Computed values

formula, symmetry, system, lab value, functional, remark, result
monoclinic Ag1 Al1 Hg2 S1 Se3, Cm, -, -, HSE06, -, computed lowest direct bandgap 1.097 eV; directionally averaged hole effective mass (harmonic mean) 0.339 m_e
C4N6, Cmce, -, -, HSE06+D3(BJ), -, computed lowest direct bandgap 3.067 eV
monoclinic Ge1 K2 Na2 O4, C2/m, -, -, evGW0@r2SCAN, -, computed lowest direct bandgap 2.374 eV
tetragonal As5 Ga7 Sb2, I-4m2, with the lattice vectors of Al7As5Sb2, -, CAM-B3LYP, "doubtful: the k-mesh, or the interpolation on it, may be too coarse", computed lowest direct bandgap 4.538 eV
rhombohedral Li1 Se1 Te1 Y1, R3m, -, -, HSE06, -, computed lowest direct bandgap 3.012 eV
monoclinic Lu1 O4 Y1, Cm, -, -, HSE06, -, computed lowest direct bandgap 5.929 eV
K2SCl4, I4/mmm, -, -, PBE0, -, computed lowest direct bandgap 4.436 eV; G_Hill 6.58 GPa; modulus of elasticity (Hill average) 16.68 GPa; C11 25.07 GPa; C12 5.50 GPa; C13 6.03 GPa
ZrSe2, I-42d, -, ZrSe2 (P-3m1): smallest direct gap = 1.61 eV, DD-r2SCANH, -, computed lowest direct bandgap 3.132 eV
thortveitite-type Sc2Ge2O7, -, -1.5% isotropic strain within the (100) plane, -, HSE06, -, computed lowest direct bandgap 6.365 eV
orthorhombic Al2 As2 In1 P1, Imm2, P = 0.5 GPa, -, TASK, -, computed lowest direct bandgap 2.847 eV
monoclinic Ba1 Be1 O4 Si1, Cm, -, -, HSE06, -, computed lowest direct bandgap 6.394 eV
tetragonal Ba2 H5 Ir1, I4mm, with the lattice vectors of Sr2IrH5, -, HSE06, -, computed lowest direct bandgap 0.796 eV
tetragonal La1 P1 Ru1, P4/nmm, -, -, PBEsol, doubtful: the gap is so narrow that the bands may be crossed or inverted, computed lowest direct bandgap 0.111 eV
trigonal Al1 As1 Ge1 Se1, P3m1, -, -, HSE06+D3, -, computed lowest direct bandgap 1.801 eV
rhombohedral Al1 In2 N5 Sc2, R3m, -, -, r2SCANh, -, computed lowest direct bandgap 2.708 eV
Rb2MgThSe4, P2/m, -, -, DD-PBE0, -, computed lowest direct bandgap 3.146 eV
tetragonal Al2 Ga1 In1 P4, P-4m2, -, -, HSE06, -, computed lowest direct bandgap 2.395 eV
kesterite Cu2ZnSnSe4, -, +1% isotropic strain within the (001) plane, unstrained Cu2ZnSnSe4 (I-4): band gap = 1.0 eV (direct), HSE06, -, computed lowest direct bandgap 0.729 eV
zinc blende AlN, -, [001]–[110] shear strain: +1.2%, "AlN (F-43m): smallest direct gap = 5.93 eV (film, spectroscopic ellipsometry)", HSE06, -, computed lowest direct bandgap 5.523 eV; strain energy Es 0.909 meV per atom; stress in shear 2.333 GPa
monoclinic Ca1 O7 Sn2 Zr1, C2, -, -, PBEsol, -, computed lowest direct bandgap 2.907 eV
Na2AgCuTe2, P-6m2, -, -, LDA, doubtful: the gap is so narrow that the bands may be crossed or inverted, computed lowest direct bandgap 0.081 eV
orthorhombic Ge1 Hf1 O8 Si2, Cmm2, P = 4.5 GPa, -, DD-r2SCANH, -, computed lowest direct bandgap 6.062 eV
Li2MgZnH6, R3, -, -, r2SCANh, -, computed lowest direct bandgap 3.826 eV
cubic Au1 Ca1 Sb1 Sr1, F-43m, -, -, N12-SX, -, computed lowest direct bandgap 0.573 eV
monoclinic Br4 Ge1 K2, C2/m, -, -, B3PW91, -, computed lowest direct bandgap 3.802 eV
Li3AgCl4, R3m, +1% biaxial strain in the (0001) plane, -, DD-PBE0, -, computed lowest direct bandgap 6.066 eV
tetragonal Ge1 O8 Ti2 Zr1, I-4, -, -, HSE06, -, computed lowest direct bandgap 4.170 eV
tetragonal As1 Ga2 In1 P2, I-4m2, P = 6 GPa, -, PBEsol, -, computed lowest direct bandgap 1.029 eV
wolframite-type GaTaO4, P2/c, +1% axial strain along [100] at fixed cross-section, -, r2SCAN+D3(BJ), -, computed lowest direct bandgap 4.263 eV
KSr2O6I, R-3, +0.75% biaxial strain in the (11-20) plane, -, vdW-DF3-opt2, -, computed lowest direct bandgap 3.086 eV
rhombohedral Ca1 Se1 Te3 Zn3, R3m, P = 6 GPa, -, DD-RSH-CAM, -, computed lowest direct bandgap 3.163 eV
rhombohedral Cd5 Se4 Te1, R3m, -, "CdSe0.8Te0.2 (alloy, P63mc): band gap = 1.56 eV (film, optical absorption)", r2SCAN, -, computed lowest direct bandgap 0.465 eV